DFT results

r2SCAN predicts that ordered AlAs0.4Sb0.6 (space group No. 8) has a computed electronic band gap of 1.26 eV.

r2SCAN predicts that Cd4SSe2Te (space group R3m) has a computed widest band gap in the vicinity of the Fermi level of 0.413 eV and a computed HOMO-LUMO gap of 0.413 eV.

PBEsol predicts that Pt7Ni2 (space group No. 162) has an elastic stiffness constant C13 of 193.4 GPa, an elastic stiffness constant C33 of 405.7 GPa, an elastic stiffness constant C44 of 77.95 GPa, a largest atomic spin magnetic moment of 0.861 Bohr magnetons, a Poisson's ratio from the Hill-averaged bulk and shear moduli of 0.348 and an isotropic aggregate V_P of 4.501 km/s.

PBEsol gives CuAg3Zn2Si2S8 (space group No. 5) an isotropic aggregate V_P of 4.993 km/s, a polycrystalline transverse sound velocity of 2.366 km/s and an elastic Debye temperature θ_D of 294.8 K.

HSEsol gives the (001) facet of CdAs2 (cadmium diarsenide) (space group No. 14) (8.2 Å film) (remark: doubtful: the cells may differ in a second way, such as a distortion that only some of them made, so their differences needn't come from the stated change) a computed electronic band gap of 0.99 eV. As measured, bulk CdAs2 (I4122) has a band gap of 1.0 eV (298 K).

r2SCAN gives the (10-11) facet of Ba2N (dibarium nitride) (space group No. 166) (10.1 Å film) a computed electronic band gap of 0.00 eV. In the lab, bulk Ba2N (R-3m) shows a band gap of 0 eV (metallic, no gap).

HSE06 gives the (110) facet of HfFeRhAl (space group No. 216) (4.3 Å film) (remark: doubtful) a WF of 3.90 eV.

rMS-RPBEl gives Ta2WTiC4 (space group No. 119) a mean density of states in a window of roughly ±0.2 eV centred on E_F of 0.342 states/eV per atom.